Relaxed structures from a DFT study of interstitial O in Bi2Te3 (R-3m)

They can include metastable forms and reference structures, such as a clean host or a free molecule. Learned potentials proposed many of the starting structures, and made any amorphous part.

A periodic cell (Bi20OTe30, charge -2), relaxed in r2SCAN+rVV10 with forces of up to 0.11 eV/Å left:
51
Lattice="-10.9873 3.8061 0 -2.1975 6.3435 -10.4599 -2.1975 -8.8809 -10.4599" pbc="T T T"
Bi -13.193 -0.07 -18.88
Bi -8.742 0.073 -18.895
Te -10.963 -1.265 -17.153
Te -6.631 -1.347 -17.161
Te -13.179 2.452 -17.155
Te -13.147 -2.527 -14.297
Te -8.763 -2.489 -14.254
Te -4.404 -2.501 -14.333
Te -10.95 1.309 -14.308
Te -6.656 1.321 -14.288
Te -13.158 5.118 -14.316
Te -8.755 5.113 -14.241
Bi -13.165 0.045 -12.591
Bi -4.408 0.008 -12.592
Bi -10.99 3.819 -12.562
Bi -6.572 -3.785 -12.499
Bi -10.977 -3.746 -12.495
Bi -8.792 0.024 -12.483
Bi -6.588 3.802 -12.471
Bi -13.198 7.609 -12.525
Te -13.221 2.536 -10.746
Te -8.781 -5.063 -10.472
Te -4.36 -5.033 -10.471
Te -11.029 -1.222 -10.471
Te -6.578 -1.241 -10.48
Te -4.377 2.49 -10.469
Te -8.875 2.564 -10.485
Te -11.014 6.307 -10.457
Te -6.542 6.346 -10.474
Te -13.171 10.1 -10.502
Bi -6.711 1.272 -8.454
Bi -2.196 -6.435 -8.433
Bi -8.776 -2.511 -8.417
Bi -4.372 4.989 -8.428
Bi -8.746 5.107 -8.413
Bi -4.105 -2.35 -8.24
Bi -2.203 0.931 -8.171
Bi -11.289 1.411 -8.214
O -2.209 -1.289 -7.646
Te -6.6 -3.798 -6.708
Te -8.858 -0.027 -6.688
Te -2.199 3.746 -6.663
Te -6.606 3.771 -6.677
Te -2.245 -4.12 -6.555
Te -4.668 0.127 -6.547
Te -10.77 3.879 -6.506
Te -2.189 -1.222 -3.815
Te -8.732 2.565 -3.757
Te -4.369 2.594 -3.761
Bi -2.169 1.306 -2.052
Bi -6.601 1.246 -1.996

A periodic cell (Bi20OTe30), relaxed in r2SCAN+rVV10 with forces of up to 0.21 eV/Å left:
51
Lattice="-10.9873 3.8061 0 -2.1975 6.3435 -10.4599 -2.1975 -8.8809 -10.4599" pbc="T T T"
Bi -13.225 -0.002 -18.891
Bi -8.804 0.022 -18.895
Te -6.672 -1.322 -17.137
Te -10.997 -1.225 -17.093
Te -13.249 2.487 -17.134
Te -13.181 -2.545 -14.318
Te -8.793 -2.491 -14.305
Te -4.42 -2.476 -14.326
Te -10.983 1.324 -14.302
Te -6.609 1.328 -14.27
Te -13.187 5.102 -14.283
Te -8.756 5.094 -14.225
Bi -10.995 -3.846 -12.608
Bi -6.625 -3.792 -12.56
Bi -4.42 0 -12.557
Bi -8.82 0.039 -12.515
Bi -13.219 0.114 -12.528
Bi -11.003 3.816 -12.538
Bi -6.622 3.775 -12.475
Bi -13.175 7.583 -12.489
Te -11.055 -1.382 -10.602
Te -2.239 -1.338 -10.573
Te -8.814 -5.066 -10.481
Te -4.415 -5.068 -10.492
Te -6.631 -1.274 -10.482
Te -2.217 6.31 -10.485
Te -8.853 2.496 -10.449
Te -4.336 2.46 -10.391
Te -11.002 6.305 -10.423
Te -6.658 6.327 -10.427
Bi -11.122 1.085 -8.552
Bi -2.277 -6.414 -8.423
Bi -4.434 -2.566 -8.433
Bi -8.839 -2.55 -8.435
Bi -6.627 1.246 -8.407
Bi -4.451 5.05 -8.433
Bi -2.121 1.239 -8.189
Bi -8.823 5.132 -8.215
O -11.697 2.966 -7.625
Te -2.275 -3.925 -6.707
Te -6.654 -3.823 -6.685
Te -8.896 -0.038 -6.705
Te -2.288 3.832 -6.66
Te -4.448 -0.058 -6.647
Te -6.604 3.734 -6.622
Te -11.012 4.208 -6.133
Te -8.772 2.482 -3.854
Te -2.197 -1.259 -3.758
Te -4.414 2.553 -3.813
Bi -2.251 1.233 -2.069
Bi -6.625 1.253 -2.043

A periodic cell (Bi20OTe30, charge -1, atomic moments summing to 0.6 μB), relaxed in r2SCAN+rVV10 with forces of up to 0.17 eV/Å left:
51
Lattice="-10.9873 3.8061 0 -2.1975 6.3435 -10.4599 -2.1975 -8.8809 -10.4599" pbc="T T T"
Bi -13.237 -0.021 -18.876
Bi -8.807 0.016 -18.896
Te -6.651 -1.329 -17.142
Te -10.989 -1.222 -17.099
Te -13.253 2.492 -17.136
Te -13.167 -2.517 -14.298
Te -8.791 -2.506 -14.305
Te -4.427 -2.494 -14.298
Te -11.007 1.327 -14.279
Te -6.628 1.331 -14.291
Te -13.19 5.089 -14.285
Te -8.792 5.111 -14.239
Bi -11.005 -3.835 -12.574
Bi -6.631 -3.8 -12.537
Bi -8.827 0.032 -12.525
Bi -4.431 0.016 -12.549
Bi -13.236 0.084 -12.516
Bi -11.002 3.822 -12.514
Bi -6.585 3.778 -12.485
Bi -13.189 7.581 -12.517
Te -11.04 -1.391 -10.599
Te -2.27 -1.28 -10.551
Te -8.813 -5.071 -10.453
Te -4.419 -5.058 -10.484
Te -6.633 -1.271 -10.478
Te -8.851 2.498 -10.462
Te -4.375 2.487 -10.451
Te -2.21 6.296 -10.49
Te -11.02 6.311 -10.428
Te -6.632 6.337 -10.426
Bi -11.112 1.101 -8.575
Bi -2.268 -6.412 -8.442
Bi -4.422 -2.551 -8.421
Bi -8.832 -2.539 -8.42
Bi -6.626 1.239 -8.429
Bi -4.451 5.041 -8.434
Bi -2.117 1.166 -8.227
Bi -8.848 5.107 -8.206
O -11.661 2.979 -7.652
Te -2.261 -3.923 -6.71
Te -6.647 -3.817 -6.671
Te -8.893 -0.004 -6.71
Te -2.297 3.806 -6.68
Te -4.451 -0.049 -6.647
Te -6.61 3.727 -6.64
Te -10.953 4.18 -6.118
Te -2.209 -1.234 -3.812
Te -8.757 2.474 -3.824
Te -4.408 2.557 -3.785
Bi -2.241 1.236 -2.058
Bi -6.633 1.237 -2.026

A periodic cell (Bi20OTe30), relaxed in r2SCAN+rVV10 with forces of up to 0.16 eV/Å left:
51
Lattice="-10.9873 3.8061 0 -2.1975 6.3435 -10.4599 -2.1975 -8.8809 -10.4599" pbc="T T T"
Bi -8.827 -0.153 -19.065
Bi -13.174 0.006 -18.925
Te -11 -1.299 -17.184
Te -6.636 -1.295 -17.203
Te -13.185 2.503 -17.136
Te -13.153 -2.467 -14.311
Te -8.753 -2.498 -14.311
Te -4.33 -2.509 -14.263
Te -6.551 1.214 -14.341
Te -13.182 5.095 -14.298
Te -10.977 1.273 -14.24
Bi -10.973 -3.779 -12.575
Bi -6.559 -3.783 -12.553
Bi -6.579 3.787 -12.644
Bi -13.198 7.641 -12.609
Bi -13.177 -0.028 -12.508
Bi -8.756 -0.018 -12.516
Bi -4.407 -0.007 -12.528
Bi -11.025 3.783 -12.541
Te -8.791 -5.109 -10.595
Te -6.615 6.235 -10.646
Te -4.399 -5.131 -10.521
Te -8.782 2.535 -10.511
Te -4.396 2.558 -10.521
Te -10.974 6.379 -10.526
Te -10.896 -1.32 -10.427
Te -6.577 -1.285 -10.446
Te -2.258 -1.279 -10.43
Bi -2.183 -6.352 -8.455
Bi -11.023 1.275 -8.48
Bi -6.59 1.303 -8.482
Bi -2.165 1.328 -8.473
Bi -8.815 5.062 -8.469
Bi -4.394 5.081 -8.474
Bi -8.666 -2.477 -8.182
Bi -4.438 -2.457 -8.21
O -6.785 -4.492 -7.866
Te -2.182 -3.861 -6.672
Te -8.852 0.078 -6.678
Te -4.345 0.097 -6.686
Te -11.018 3.787 -6.72
Te -6.614 3.788 -6.722
Te -2.212 3.823 -6.709
Te -6.579 -3.356 -6.15
Te -6.594 -1.258 -3.882
Te -2.176 -1.223 -3.895
Te -8.779 2.617 -3.876
Te -4.369 2.613 -3.853
Bi -2.182 1.326 -2.088
Bi -6.597 1.414 -2.061
Te -10.985 3.82 -0.064

A periodic cell (Bi20OTe30), relaxed in r2SCAN+rVV10 with forces of up to 0.34 eV/Å left:
51
Lattice="-10.9873 3.8061 0 -2.1975 6.3435 -10.4599 -2.1975 -8.8809 -10.4599" pbc="T T T"
Te -4.408 -2.536 -20.887
Bi -13.186 -0.029 -18.863
Bi -8.758 0.109 -18.709
O -6.878 -2.633 -17.297
Te -10.991 -1.295 -17.091
Te -13.212 2.504 -17.113
Te -6.606 -0.815 -16.677
Te -4.417 -2.51 -14.359
Te -8.776 -2.473 -14.259
Te -10.991 1.33 -14.283
Te -13.166 5.159 -14.289
Te -13.148 -2.499 -14.245
Te -6.598 1.413 -14.24
Bi -4.401 0.015 -12.6
Bi -10.993 3.845 -12.552
Bi -10.98 -3.79 -12.485
Bi -6.588 -3.777 -12.526
Bi -13.227 0.027 -12.55
Bi -8.826 0.02 -12.532
Bi -13.173 7.662 -12.483
Bi -6.568 3.936 -12.443
Te -4.401 -5.057 -10.454
Te -6.608 -1.273 -10.512
Te -2.21 -1.26 -10.509
Te -11.035 -1.231 -10.473
Te -4.403 2.453 -10.543
Te -8.798 2.571 -10.469
Te -10.971 6.354 -10.459
Te -8.761 -5.074 -10.441
Te -6.567 6.378 -10.418
Bi -8.853 -2.535 -8.462
Bi -4.41 -2.5 -8.466
Bi -4.427 4.868 -8.473
Bi -6.648 1.21 -8.42
Bi -2.171 1.232 -8.415
Bi -10.986 1.301 -8.426
Bi -8.766 5.066 -8.401
Bi -2.219 -6.279 -8.312
Te -2.222 -3.755 -6.663
Te -6.664 -3.724 -6.655
Te -8.842 -0.042 -6.678
Te -4.423 -0.036 -6.681
Te -6.623 3.666 -6.691
Te -2.198 3.7 -6.7
Te -10.994 3.778 -6.648
Te -6.562 -1.192 -3.799
Te -2.162 -1.196 -3.785
Te -8.752 2.593 -3.777
Te -4.357 2.576 -3.81
Bi -6.562 1.3 -2.044
Bi -2.18 1.312 -2.043

A periodic cell (Bi20OTe30, charge -1, atomic moments summing to 0.7 μB), relaxed in r2SCAN+rVV10 with forces of up to 0.21 eV/Å left:
51
Lattice="-10.9873 3.8061 0 -2.1975 6.3435 -10.4599 -2.1975 -8.8809 -10.4599" pbc="T T T"
Bi -13.151 -0.05 -18.889
Bi -8.745 -0.019 -18.88
Te -6.525 -1.266 -17.178
Te -13.2 2.454 -17.192
Te -10.963 -1.303 -17.126
Te -8.815 2.484 -17.088
Te -13.159 -2.503 -14.291
Te -8.706 -2.494 -14.319
Te -4.344 -2.525 -14.274
Te -13.148 5.007 -14.334
Te -10.942 1.284 -14.241
Te -6.568 1.291 -14.2
Te -8.775 5.065 -14.244
Bi -10.936 -3.8 -12.593
Bi -13.186 7.558 -12.609
Bi -6.564 -3.805 -12.532
Bi -13.144 -0.023 -12.519
Bi -8.739 -0.037 -12.502
Bi -4.36 -0.029 -12.504
Bi -11.005 3.764 -12.494
Bi -6.619 3.78 -12.46
Te -10.923 -1.401 -10.598
Te -8.77 -5.101 -10.498
Te -4.382 -5.067 -10.475
Te -4.376 2.514 -10.463
Te -10.982 6.315 -10.479
Te -6.569 6.374 -10.47
Te -6.535 -1.305 -10.444
Te -2.199 -1.31 -10.423
Te -8.838 2.497 -10.415
Bi -2.108 -6.477 -8.649
Bi -8.767 -2.591 -8.427
Bi -6.626 1.242 -8.442
Bi -2.163 1.232 -8.409
Bi -8.766 5.073 -8.416
Bi -4.376 5.058 -8.441
Bi -4.308 -2.557 -8.19
Bi -11.114 1.153 -8.227
O -12.629 -0.663 -7.902
Te -8.809 -0.108 -6.659
Te -10.924 3.835 -6.666
Te -6.584 3.756 -6.686
Te -2.207 3.757 -6.682
Te -4.449 -0.004 -6.648
Te -2.207 -3.439 -6.119
Te -8.754 2.513 -3.884
Te -2.212 -1.267 -3.838
Te -4.357 2.567 -3.807
Bi -6.599 1.262 -2.098
Bi -2.183 1.324 -2.014
Te -10.948 3.667 -0.144

A periodic cell (Bi20OTe30, charge -1, atomic moments summing to 0.7 μB), relaxed in r2SCAN+rVV10 with forces of up to 0.29 eV/Å left:
51
Lattice="-10.9873 3.8061 0 -2.1975 6.3435 -10.4599 -2.1975 -8.8809 -10.4599" pbc="T T T"
Te -4.389 -2.513 -20.864
Bi -8.778 -0.074 -18.885
Bi -13.205 -0.014 -18.787
Te -10.992 -1.305 -17.07
Te -6.603 -1.292 -17.082
Te -13.203 2.563 -17.025
Te -13.156 5.186 -14.255
Te -13.18 -2.502 -14.227
Te -8.761 -2.485 -14.22
Te -4.379 -2.477 -14.218
Te -11.028 1.24 -14.245
Te -6.518 1.278 -14.249
O -8.932 5.733 -13.014
Bi -10.838 3.874 -12.744
Bi -6.7 3.854 -12.736
Bi -10.992 -3.767 -12.469
Bi -6.584 -3.769 -12.455
Bi -13.198 0.009 -12.47
Bi -8.789 0.033 -12.487
Bi -4.338 0.039 -12.464
Bi -13.189 7.667 -12.465
Te -13.115 2.589 -10.513
Te -8.775 2.586 -10.49
Te -4.447 2.595 -10.462
Te -4.402 -5.087 -10.425
Te -10.984 -1.238 -10.436
Te -6.597 -1.229 -10.437
Te -6.567 6.344 -10.388
Te -8.797 -4.93 -10.294
Te -11.007 6.467 -10.339
Bi -4.351 -2.493 -8.437
Bi -10.953 1.322 -8.414
Bi -6.617 1.313 -8.401
Bi -2.234 1.323 -8.418
Bi -8.815 5.091 -8.379
Bi -4.4 5.073 -8.359
Bi -2.173 -6.328 -8.341
Bi -8.787 -2.49 -8.32
Te -2.197 -3.786 -6.658
Te -4.394 -0.003 -6.7
Te -11.024 3.794 -6.662
Te -6.587 -3.808 -6.627
Te -8.825 0.076 -6.593
Te -6.622 3.8 -6.62
Te -2.241 3.758 -6.587
Te -6.591 -1.648 -4.382
Te -2.157 -1.206 -3.799
Te -8.746 2.596 -3.711
Te -4.417 2.563 -3.723
Bi -2.21 1.293 -2.008
Bi -6.607 1.403 -1.822

A periodic cell (Bi20OTe30), relaxed in r2SCAN+rVV10 with forces of up to 0.15 eV/Å left:
51
Lattice="-10.9873 3.8061 0 -2.1975 6.3435 -10.4599 -2.1975 -8.8809 -10.4599" pbc="T T T"
Te -4.359 -2.409 -20.754
Bi -13.172 -0.098 -18.831
Bi -8.776 0.008 -18.793
Te -6.612 -1.282 -17.057
Te -10.982 -1.31 -17.041
Te -13.216 2.586 -17.047
Te -13.198 4.674 -14.778
Te -4.44 -2.587 -14.273
Te -6.628 1.363 -14.279
Te -13.157 -2.483 -14.217
Te -8.757 -2.484 -14.222
Te -10.938 1.26 -14.243
O -12.665 5.803 -13.104
Bi -4.393 -0.052 -12.736
Bi -11.121 3.872 -12.701
Bi -6.619 -3.827 -12.464
Bi -10.948 -3.749 -12.471
Bi -13.174 0.014 -12.475
Bi -8.779 0.041 -12.478
Bi -6.6 3.848 -12.48
Bi -13.093 7.786 -12.305
Te -6.564 -1.226 -10.495
Te -2.224 -1.204 -10.487
Te -8.889 2.634 -10.508
Te -8.8 -5.069 -10.41
Te -4.404 -5.064 -10.424
Te -11.006 -1.219 -10.434
Te -4.373 2.608 -10.436
Te -6.588 6.358 -10.411
Te -10.97 6.434 -10.31
Bi -8.766 -2.471 -8.4
Bi -4.402 -2.494 -8.421
Bi -11.035 1.323 -8.428
Bi -6.599 1.321 -8.43
Bi -2.223 1.271 -8.377
Bi -4.394 5.045 -8.397
Bi -2.224 -6.275 -8.306
Bi -8.785 5.077 -8.337
Te -8.812 0.03 -6.694
Te -4.464 0.005 -6.674
Te -6.612 -3.788 -6.643
Te -2.262 -3.711 -6.61
Te -11.023 3.795 -6.62
Te -6.601 3.762 -6.618
Te -2.221 3.764 -6.611
Te -6.588 -1.188 -3.791
Te -4.364 2.554 -3.759
Te -2.131 -1.237 -3.726
Te -8.763 2.619 -3.736
Bi -6.58 1.306 -2.006
Bi -2.179 1.279 -1.998

A periodic cell (Bi20OTe30), relaxed in r2SCAN+rVV10 with forces of up to 0.31 eV/Å left:
51
Lattice="-10.9873 3.8061 0 -2.1975 6.3435 -10.4599 -2.1975 -8.8809 -10.4599" pbc="T T T"
Bi -8.886 -0.187 -19.054
Bi -13.182 -0.025 -18.894
Te -11.016 -1.362 -17.158
Te -6.667 -1.284 -17.165
Te -13.209 2.485 -17.124
Te -13.178 -2.488 -14.276
Te -8.766 -2.519 -14.284
Te -6.558 1.219 -14.304
Te -13.187 5.096 -14.279
Te -4.352 -2.517 -14.246
Te -10.989 1.267 -14.248
Bi -10.992 -3.804 -12.551
Bi -6.592 3.766 -12.61
Bi -13.205 7.623 -12.557
Bi -6.582 -3.799 -12.531
Bi -13.195 -0.02 -12.499
Bi -8.776 -0.028 -12.503
Bi -4.408 -0.013 -12.51
Bi -11.021 3.774 -12.541
Te -8.801 -5.168 -10.593
Te -6.629 6.232 -10.588
Te -2.237 -1.271 -10.454
Te -8.793 2.516 -10.498
Te -4.407 2.551 -10.484
Te -10.982 6.347 -10.5
Te -4.432 -5.107 -10.448
Te -10.923 -1.332 -10.418
Te -6.597 -1.298 -10.444
Bi -2.209 -6.36 -8.417
Bi -11.029 1.266 -8.446
Bi -6.624 1.274 -8.439
Bi -2.195 1.296 -8.45
Bi -8.834 5.024 -8.436
Bi -4.408 5.063 -8.43
Bi -8.717 -2.546 -8.245
Bi -4.418 -2.479 -8.246
O -7.311 -4.541 -7.814
Te -4.385 0.043 -6.658
Te -8.876 0.05 -6.672
Te -11.041 3.77 -6.691
Te -6.628 3.763 -6.681
Te -2.221 3.791 -6.682
Te -2.199 -3.854 -6.646
Te -6.622 -3.425 -6.219
Te -6.57 -1.298 -3.89
Te -8.799 2.588 -3.856
Te -2.185 -1.222 -3.841
Te -4.366 2.589 -3.832
Bi -6.612 1.368 -2.08
Bi -2.201 1.304 -2.047
Te -0.005 0 -0.018

A periodic cell (Bi20OTe30, charge -1, atomic moments summing to 0.7 μB), relaxed in r2SCAN+rVV10 with forces of up to 0.14 eV/Å left:
51
Lattice="-10.9873 3.8061 0 -2.1975 6.3435 -10.4599 -2.1975 -8.8809 -10.4599" pbc="T T T"
Te -4.454 -2.43 -20.774
Bi -13.214 -0.003 -18.855
Bi -8.797 -0.026 -18.818
Te -11.028 -1.313 -17.098
Te -13.19 2.478 -17.081
Te -8.806 2.489 -17.088
Te -6.642 -1.348 -17.048
Te -13.223 5.047 -14.255
Te -8.732 5.083 -14.259
Te -8.835 -2.583 -14.186
Te -13.139 -2.531 -14.168
Te -4.382 -2.536 -14.234
Te -10.966 1.286 -14.236
Te -6.583 1.303 -14.233
Bi -12.985 7.756 -12.739
Bi -6.606 -3.806 -12.48
Bi -13.19 -0.001 -12.476
Bi -8.79 -0.018 -12.489
Bi -4.398 -0.003 -12.506
Bi -11.003 3.825 -12.526
Bi -6.551 3.838 -12.489
Bi -11.034 -3.749 -12.22
Te -8.796 2.543 -10.468
Te -4.328 2.582 -10.529
Te -10.995 6.361 -10.501
Te -6.673 6.388 -10.494
Te -8.753 -5.113 -10.399
Te -4.393 -5.076 -10.41
Te -6.597 -1.313 -10.448
Te -2.198 -1.267 -10.446
Te -10.994 -1.159 -10.304
Bi -6.55 1.297 -8.486
Bi -8.778 -2.618 -8.427
Bi -4.379 -2.547 -8.355
Bi -2.193 1.301 -8.442
Bi -8.831 5.092 -8.444
Bi -4.444 5.1 -8.422
Bi -2.223 -6.367 -8.317
Bi -10.991 1.306 -8.332
Te -4.41 -0.002 -6.681
Te -6.622 3.773 -6.732
Te -2.251 3.779 -6.682
Te -2.214 -3.795 -6.573
Te -8.77 -0.009 -6.636
Te -11.038 3.869 -6.624
Te -8.775 2.138 -4.447
Te -2.175 -1.164 -3.814
Te -4.378 2.579 -3.816
O -9.029 3.058 -2.369
Bi -6.768 1.348 -2.288
Bi -2.231 1.305 -2.029

A periodic cell (Bi20OTe30, charge -1, atomic moments summing to 0.7 μB), relaxed in r2SCAN+rVV10 with forces of up to 0.17 eV/Å left:
51
Lattice="-10.9873 3.8061 0 -2.1975 6.3435 -10.4599 -2.1975 -8.8809 -10.4599" pbc="T T T"
Bi -8.897 -0.012 -18.894
Bi -13.337 0.199 -18.834
O -14.207 2.248 -18.12
Te -11.083 -1.305 -17.185
Te -6.711 -1.258 -17.155
Te -8.735 2.493 -17.05
Te -12.813 2.373 -16.567
Te -13.212 -2.418 -14.295
Te -8.844 -2.415 -14.26
Te -4.38 -2.447 -14.262
Te -13.19 5.127 -14.263
Te -6.577 1.301 -14.208
Te -10.916 1.385 -14.174
Bi -6.662 -3.744 -12.571
Bi -13.236 7.64 -12.559
Bi -11.04 -3.732 -12.536
Bi -4.408 0.013 -12.463
Bi -13.179 0.053 -12.478
Bi -6.624 3.84 -12.518
Bi -11.003 3.913 -12.456
Bi -8.758 -0.004 -12.403
Te -4.501 -4.989 -10.554
Te -8.873 -4.993 -10.468
Te -4.421 2.576 -10.451
Te -6.641 6.399 -10.475
Te -11.006 -1.273 -10.415
Te -6.59 -1.273 -10.383
Te -13.174 2.564 -10.417
Te -8.813 2.554 -10.446
Te -11.045 6.476 -10.427
Bi -2.37 -6.39 -8.561
Bi -4.382 -2.531 -8.354
Bi -11.015 1.23 -8.377
Bi -6.615 1.268 -8.41
Bi -2.225 1.312 -8.393
Bi -8.845 5.095 -8.404
Bi -4.467 5.1 -8.415
Bi -8.797 -2.585 -8.146
Te -2.185 -3.958 -6.655
Te -11.045 3.787 -6.65
Te -6.659 3.813 -6.669
Te -2.276 3.833 -6.661
Te -8.795 0.012 -6.595
Te -4.423 0 -6.642
Te -6.602 -1.174 -3.772
Te -2.238 -1.209 -3.839
Te -8.817 2.636 -3.812
Te -4.458 2.644 -3.832
Bi -2.249 1.345 -2.104
Bi -6.653 1.371 -2.025
Te -0.101 0.01 -0.119

A periodic cell (Bi38OTe57, charge -2), relaxed in r2SCAN+rVV10:
96
Lattice="-4.3949 10.1496 -10.4599 -15.3822 3.8061 0 -4.3949 12.687 10.4599" pbc="T T T"
Bi -8.787 12.648 -8.463
Bi -13.232 12.651 -8.454
Bi -17.599 12.684 -8.438
Te -4.401 7.573 -6.764
Te -15.401 11.388 -6.752
Te -10.995 11.415 -6.755
Te -17.578 15.229 -6.759
Te -13.219 15.176 -6.76
Te -8.788 15.176 -6.767
Te -6.586 11.4 -6.748
Te -6.592 6.31 -3.753
Te -8.822 10.15 -3.788
Te -4.394 10.16 -3.78
Te -11.046 13.997 -3.765
Te -6.607 13.996 -3.772
Te -17.61 17.793 -3.77
Te -10.972 6.354 -3.71
Te -17.604 10.18 -3.709
Te -13.18 10.174 -3.707
Te -15.396 13.959 -3.712
Te -13.204 17.741 -3.72
Te -8.777 17.746 -3.704
Bi -6.585 8.911 -2.094
Bi -8.787 12.699 -2.096
Bi -19.795 16.494 -2.072
Bi -13.166 20.287 -2.083
Bi -8.791 20.308 -2.051
Bi -13.159 5.081 -2.03
Bi -8.755 5.133 -1.989
Bi -4.401 5.151 -1.97
Bi -15.379 8.916 -2.023
Bi -10.953 8.904 -2.01
Bi -17.58 12.711 -2.015
Bi -13.136 12.698 -1.995
Bi -15.451 16.492 -2.038
Bi -10.972 16.47 -1.995
Bi -6.587 16.482 -1.997
Bi -17.629 20.266 -1.996
Te -6.637 11.409 -0.245
Te -6.594 3.733 -0.034
Te -10.996 3.802 -0.007
Te -2.201 3.805 -0.01
Te -13.187 7.616 -0.017
Te -8.771 7.658 0.007
Te -4.451 7.68 0.012
Te -15.405 11.437 -0.01
Te -10.947 11.413 -0.002
Te -17.647 15.237 -0.002
Te -8.778 15.16 0.005
Te -13.249 15.255 -0.04
Te -19.809 18.99 0.015
Te -10.975 19.042 -0.025
Te -15.349 19.069 -0.04
Te -21.986 22.829 0
Te -17.573 22.814 -0.002
Te -13.165 22.82 -0.03
Bi -6.62 6.235 1.983
Bi -15.393 6.351 2.019
Bi -10.983 6.398 2.021
Bi -13.156 10.144 2.031
Bi -17.629 10.2 2.015
Bi -15.5 13.938 2.025
Bi -11.104 13.977 1.977
Bi -8.774 17.685 2.017
Bi -17.541 17.787 1.975
Bi -13.201 17.769 1.985
Bi -19.839 21.497 2.032
Bi -10.988 21.543 2.004
Bi -15.39 21.573 2
Bi -8.512 10.328 2.318
Bi -4.743 10.319 2.283
Bi -6.629 13.587 2.303
O -6.626 11.405 2.89
Te -15.403 8.892 3.681
Te -11.006 8.872 3.73
Te -17.632 12.687 3.725
Te -13.251 12.687 3.697
Te -15.363 16.501 3.692
Te -11.024 16.491 3.689
Te -6.607 16.452 3.735
Te -17.55 20.307 3.701
Te -13.177 20.286 3.705
Te -6.602 8.532 3.883
Te -9.098 12.861 3.904
Te -19.51 16.645 3.892
Te -11.027 11.374 6.723
Te -6.581 11.44 6.681
Te -17.543 15.217 6.746
Te -13.189 15.238 6.748
Te -19.766 19.071 6.744
Te -15.393 11.413 6.759
Te -8.788 15.281 6.762
Bi -10.978 13.921 8.386
Bi -15.344 13.957 8.45
Bi -6.59 13.974 8.417
Te -4.394 12.685 10.446

A periodic cell (Bi38OTe57), relaxed in r2SCAN+rVV10:
96
Lattice="-4.3949 10.1496 -10.4599 -15.3822 3.8061 0 -4.3949 12.687 10.4599" pbc="T T T"
Bi -13.182 12.649 -8.438
Bi -17.583 12.673 -8.426
Bi -8.784 12.67 -8.446
Te -4.395 7.598 -6.731
Te -15.366 11.41 -6.723
Te -10.963 11.413 -6.736
Te -6.578 11.412 -6.732
Te -17.579 15.205 -6.734
Te -13.199 15.178 -6.74
Te -8.789 15.189 -6.746
Te -6.574 6.299 -3.776
Te -8.792 10.143 -3.756
Te -10.966 6.325 -3.734
Te -17.559 10.195 -3.718
Te -13.172 10.185 -3.717
Te -4.39 10.168 -3.717
Te -15.376 13.967 -3.701
Te -10.978 13.989 -3.713
Te -6.577 13.952 -3.705
Te -17.571 17.74 -3.687
Te -13.161 17.707 -3.668
Te -8.764 17.714 -3.681
Bi -4.364 5.014 -2.107
Bi -8.734 5.052 -2.06
Bi -6.591 8.879 -2.056
Bi -13.134 5.044 -2.022
Bi -10.965 8.87 -2.038
Bi -15.362 8.974 -1.998
Bi -17.584 12.725 -1.987
Bi -13.14 12.713 -2.019
Bi -8.768 12.66 -2.036
Bi -19.77 16.482 -1.988
Bi -15.38 16.463 -1.984
Bi -10.948 16.474 -1.965
Bi -6.553 16.457 -1.965
Bi -17.567 20.264 -1.978
Bi -13.182 20.267 -2.004
Bi -8.76 20.268 -2.019
Te -4.407 7.467 -0.1
Te -6.642 11.351 -0.081
Te -6.568 3.746 -0.038
Te -10.97 3.775 -0.001
Te -2.177 3.772 -0.03
Te -13.176 7.587 -0.022
Te -8.79 7.571 -0.022
Te -15.379 11.407 -0.005
Te -10.982 11.386 0
Te -13.172 15.195 0.046
Te -11.009 19.033 0.017
Te -21.958 22.813 0.032
Te -17.559 22.804 0.02
Te -13.154 22.826 -0.023
Te -24.154 26.62 -0.006
Te -8.698 15.129 0.107
Te -17.606 15.232 0.064
Te -19.772 18.985 0.086
Te -15.383 19.01 0.072
Bi -4.5 10 1.887
Bi -15.393 6.32 2.012
Bi -11.011 6.311 2.011
Bi -6.636 6.267 2.013
Bi -17.605 10.11 2.008
Bi -13.195 10.117 2.035
Bi -8.799 10.099 2.026
Bi -8.825 17.744 2.035
Bi -19.806 21.564 2.047
Bi -15.351 21.566 2.021
Bi -10.985 21.557 2.044
Bi -10.989 13.908 2.054
Bi -15.427 13.955 2.082
Bi -13.178 17.734 2.059
Bi -6.526 13.911 2.222
Bi -17.591 17.843 2.244
O -5.001 11.934 2.767
Te -10.994 8.836 3.721
Te -6.614 8.769 3.7
Te -15.397 8.85 3.716
Te -13.198 12.638 3.739
Te -17.655 12.678 3.702
Te -6.654 16.561 3.748
Te -13.162 20.277 3.741
Te -8.798 12.607 3.766
Te -10.972 16.44 3.751
Te -15.348 16.46 3.796
Te -17.516 20.39 3.79
Te -19.72 16.975 4.242
Te -6.581 11.338 6.717
Te -11.007 11.351 6.744
Te -8.776 15.124 6.667
Te -17.551 15.173 6.749
Te -13.172 15.183 6.72
Te -19.736 19.039 6.737
Te -15.374 11.377 6.776
Bi -15.339 13.921 8.447
Bi -10.957 13.914 8.4
Bi -6.575 13.89 8.385
